Computed values

We ran HSE on AgCdInS3 in Cm and found that its calculated energy gap is 1.31 eV. When CaCdGa3 in I-4m2 is calculated with GGA-PBEsol, the electronic DOS in a window of about ±0.4 eV centered on the Fermi energy is 0.232 states/eV per atom. When Cd4Mg2S4TeSe in Cm, #8 is calculated with GGA-PBEsol, the electron effective mass m* is 0.12 mₑ. We ran PET-OMat-S (machine-learned potential) on ZrHfB4 in P6/mmm, #191 (1 + 1 superlattice) and found that its G_VRH is 231.3 GPa, its E_VRH is 521.6 GPa, its C11 is 553.4 GPa, its C12 is 37.90 GPa, its C13 is 124.2 GPa and its C33 is 423.0 GPa. In the lab, ZrHfB4 (alloy, P6/mmm) shows a Young's modulus of 528.2 GPa (98% dense, micro-indentation). When Au3Pt in R-3m, #166 is calculated with OFR2 (remark: doubtful: it includes the strain energy of another functional's geometry), the E_f is 0.01 eV atom⁻¹. We ran PET-OMat-S (machine-learned potential) on MnCoFe2 in P4/mmm (2 + 2 superlattice) and found that its E_f is 0.02 eV atom⁻¹. When MoNbAs4 in P2/m, #10 (1 + 1 superlattice) is calculated with MACE-MPA-0 (machine-learned potential), the volume per atom is 17.6 Å³/atom. We ran SevenNet-l3i5 (machine-learned potential) on HgZnBa2O4 in P2/m, #10 (1 + 1 superlattice) and found that its incompressibility is 43 GPa. When In2AlPBi2 in I-4m2, #119 is calculated with r²SCAN, the unit cell dimension a is 4.467 Å, the c-axis lattice parameter is 19.09 Å, the theoretical density is 6.152 g cm⁻³, the mean NN distance is 2.682 Å and the average distance from Al to its 4 nearest neighbors is 2.736 Å. We ran HSE on Sc2LiNaS4 in P3m1, #156 (2 + 2 superlattice) and found that its onset of the high-absorption region (α ≥ 10/μm) is 3.639 eV, its 589 nm reflectivity is 18.75 %, its n(589 nm) is 2.527, its optical extinction coefficient at a wavelength of 589 nm is 0.000, its n(193 nm) is 2.161 and its optical extinction coefficient at a wavelength of 193 nm is 1.746. When PbSnIr in P4/mmm, #123 (2 + 2 superlattice) is calculated with GGA-PBEsol, the calculated energy gap is 0.00 eV. When Cu2GeTeSe2 in Cmc21, #36 is calculated with PBEsol+D3(BJ), the 589 nm reflectivity is 36.90 %, the n(589 nm) is 3.249, the optical extinction coefficient at a wavelength of 589 nm is 1.594, the n(193 nm) is 1.948 and the optical extinction coefficient at a wavelength of 193 nm is 2.205. We ran HSE on GaAgS2 in P3m1, #156 and found that its volume per atom is 19.0 Å³/atom. As measured, GaAgS2 (I-42d) has a volume of 21.15 Å³/atom (diffraction). When VSb in P6/mmm, #191 is calculated with GGA-PBEsol, the E_f is -0.16 eV atom⁻¹. We ran SevenNet-0+D3(BJ) (machine-learned potential) on Li2Nb2FeRuPb2 in P-4m2 (1 + 1 superlattice) and found that its E_f is 0.03 eV atom⁻¹. When BiAlCsH in P3m1, #156 is calculated with TPSS, the E_f is -0.27 eV atom⁻¹. When Co2Pt4WMo in C2/m, #12 (2 + 2 superlattice) is calculated with GGA-PBEsol, the E_f is -0.21 eV atom⁻¹. We ran PBEsol+D3(BJ) on a 2D form of GaTeSiAs (two layers, turned 180°, Te over Si) and found that its calculated energy gap is 0.48 eV. We ran GGA-PBEsol on NiPt2Hf3 in P21/m, #11 and found that its electronic DOS in a window of about ±0.4 eV centered on the Fermi energy is 0.691 states/eV per atom. When SmLiTeSe in R3m, #160 (1 + 1 superlattice) is calculated with MVS, the magnetization M is 1.27 μ_B/atom. We ran r²SCAN on PdIr2CoSi2Ge2 in P1, #1 (2 + 2 superlattice) and found that its volume per atom is 14.4 Å³/atom. When BaSrCuO3 in Pmmn (2 + 2 superlattice) is calculated with r²SCAN (remark: doubtful), the highest spin magnetic moment among all atomic sites is 0.157 Bohr magnetons. We ran r2SCAN+rVV10 on rock-salt TaC and found that its volume per atom is 11.0 Å³/atom. When it is measured, the volume is 11.04 Å³/atom (diffraction). When CdAt2 in I-42d, #122 is calculated with PET-MAD-S 1.6 (machine-learned potential) (remark: doubtful: it relaxed to a cell whose proportions differ from the given one's by over 8%), the E_f is -0.72 eV atom⁻¹. We ran SevenNet-l3i5 (machine-learned potential) on Pd2YSiP in I4mm, #107 and found that its C44 is 39.51 GPa, its largest normal-mode wavenumber at the simulation cell's Brillouin-zone center is 441.5 1/cm, its Voigt-Reuss-Hill Poisson ratio ν_VRH is 0.372, its polycrystalline longitudinal elastic wave velocity v_l is 5.133 km/s, its transverse elastic wave velocity in the polycrystal is 2.319 km/s and its Debye temperature derived from elastic moduli is 302.7 K. When ZnIrVMg in F-43m, #216 is calculated with SevenNet-0 (machine-learned potential), the largest normal-mode wavenumber at the simulation cell's Brillouin-zone center is 258.4 1/cm. We ran HSE on SiGeO4 in I-4, #82 (3 + 3 superlattice) and found that its calculated energy gap is 6.35 eV. We ran SevenNet-0 (machine-learned potential) on WNi2 in Cmcm and found that its Debye temperature derived from elastic moduli is 323.1 K. When HfZrO4 in P21 (2 + 2 superlattice) is calculated with r²SCAN, the electron effective mass m* is 1.54 mₑ. When Ir2SiGeP2 in Pm, #6 (2 + 2 superlattice) is calculated with r²SCAN, the incompressibility is 194 GPa. When Ti4CrMoCo2 in P4/mmm (1 + 1 superlattice) is calculated with WC, the electronic DOS in a window of about ±0.4 eV centered on the Fermi energy is 0.971 states/eV per atom, the DOS spin polarization near E_F is -5.46 % and the highest spin magnetic moment among all atomic sites is 0.415 Bohr magnetons. When HfRbCsF4Br2 in Cm, #8 (1 + 1 superlattice) is calculated with HSE (remark: doubtful: it relaxed to a cell whose proportions differ from the given one's by over 8%), the calculated energy gap is 6.12 eV.